DFT results

Compound	Space group	System	measured	Functional	Remark	Calculated band gap [eV]
La6Ru2Zn	C2/m, No. 12	(0 1 0) surface, 10.5-Å-thick slab	-	optB88-vdW	-	0.0
BaCaSn	Pnma, No. 62	(0 0 1) surface, 9.6-Å-thick slab	-	HSE06	-	0.6
Ba2HfOS3	Immm, No. 71	(0 1 0) surface, 5.0-Å-thick slab	-	HSEsol	-	3.6
BaRh2Ge2	I4/mmm, No. 139	(1 0 1) surface, 11.8-Å-thick slab	-	HSE06	-	0.0
Mo3FeS4	P-1, No. 2	-	-	r2SCAN	-	0.2
Cs2PuO2Cl4	C2/m	(001) surface, 5.9 Å film	-	HSE06	-	2.9
Zr4I8BrCl3	Cm, No. 8	-	-	HSE06+D3	-	1.0
Cu2MgSnSTe3	Cm, No. 8	-	-	B1WC	-	1.1
GeAsSe	C2/m, No. 12	2D sheet, 5 layers thick	-	HISS	-	1.4
PtOF2	Pca2_1, No. 29	2D sheet, 1 monolayer	-	rVV10	-	0.7
TiW6	R-3, No. 148	(11-20) surface, 5.9-Å-thick slab	-	PBEsol	-	0.0
Ta4Pd	P-1, No. 2	-	-	HSE06	-	0.0
MgScCu2Ga2	P-3m1, No. 164	(11-20) surface, 4.2-Å-thick slab	-	HSE06	-	0.0
MoGe2O6	C2/c, No. 15	(0 0 1) surface, 10.6-Å-thick slab	-	HSEsol	-	1.9
BaAuIn3	I4mm, No. 107	(1 0 0) surface, 9.5-Å-thick slab	-	r2SCAN+D3(BJ)	-	0.0
Cu2ZnSiS3Se	Ama2, No. 40	-	-	TPSSh	-	1.8
Cs2TaBrCl3I2	Fmm2	-	-	HSE12s	doubtful: a missing or small moment may come from starting with too little spin, or none	0.0
Ca2Au2Mg3ZnGa2	C2, No. 5	-	-	WC	-	0.0
NiAl2	Immm, No. 71	-	-	HSE06	-	0.0
Ta3Al	Cmcm	(010) surface, 9.5 Å film	bulk Ta3Al (phase not stated): band gap 0 eV (metallic, no gap)	HISS+SOC	-	0.0
Ca2BN2Cl	Pnma, No. 62	-	band gap 3.99 eV (powder, diffuse reflectance)	PBEsol	-	3.4
Sn3GeS4Se4	Pm, No. 6	-	-	r2SCAN+rVV10	-	0.8
SrScSn	-	(100) film, about 7 Å thick (on the ordered crystal's own axes), with Zr for the outermost Sc	-	HSE06	-	0.0
Ac2SiBr2	P-3m1, No. 164	2D sheet, 3 layers thick	-	LDA	-	0.3